First-principles data

Formula & Space group & Theory & Volume [Å³/atom] & experiment \\
\hline
monoclinic TaNiTe$_{2}$ & #14 & r2SCAN+rVV10 & 22.7 & - \\
monoclinic Zr$_{6}$Ni$_{2}$N & #12 & r2SCAN & 18.0 & - \\
tetragonal Rh$_{2}$InSi$_{2}$ & #139 & r2SCAN & 15.7 & - \\
Ba7CuAu4 & Cm & r2SCAN & 40.4 & - \\
Sr2CuOsO6 & I4/m & r2SCAN+U & 12.3 & - \\
monoclinic K$_{2}$Ce$_{2}$SnSe$_{6}$ & #12 & r2SCAN+rVV10 & 32.2 & - \\
Fe11TiO16 & Pnnm & r2SCAN+U & 10.8 & - \\
C15H13Cl3EuN3O & P-1, triclinic & r2SCAN+rVV10 & 11.1 & - \\
tetragonal BaAg$_{2}$Te$_{2}$ & #139 & r2SCAN+rVV10 & 28.8 & - \\
monoclinic Zr$_{2}$Au$_{6}$Zn & #12 & r2SCAN & 18.2 & - \\
orthorhombic Y$_{2}$Ni$_{3}$Zn & #69 & r2SCAN & 17.7 & - \\
triclinic C$_{15}$H$_{20}$Cl$_{2}$SiZr & #2 & r2SCAN+rVV10 & 10.4 & - \\
monoclinic Y$_{4}$GeSe$_{2}$S & #10 & r2SCAN & 23.8 & - \\
NbSiSe & P4/nmm & r2SCAN+rVV10 & 18.5 & - \\
trigonal NaLiCeBr$_{6}$ & #163 & r2SCAN+rVV10 & 30.0 & - \\
orthorhombic BaPdPt & #74 & r2SCAN & 21.4 & - \\
orthorhombic LiBaHoTe$_{3}$ & #63 & r2SCAN+rVV10 & 31.6 & - \\
Y8As3Se5 & R-3m & r2SCAN & 24.3 & - \\
tetragonal Ti$_{12}$CoAl$_{3}$ & #123 & r2SCAN & 16.2 & - \\
Na2MgSiO4 & Pna21 & r2SCAN & 12.6 & volume = 12.63 Å³/atom (293 K, diffraction) \\
triclinic V$_{3}$O$_{5}$ & #2 & r2SCAN+U & 10.3 & V3O5 (C2/c): volume = 10.17 Å³/atom (diffraction) \\
orthorhombic Mn$_{2}$OF$_{3}$ & #62 & r2SCAN+U & 13.1 & - \\
monoclinic BaInAl & #12 & r2SCAN & 29.9 & - \\
BaTe3O7 & P21/c & r2SCAN & 16.6 & volume = 16.41 Å³/atom (293 K, diffraction) \\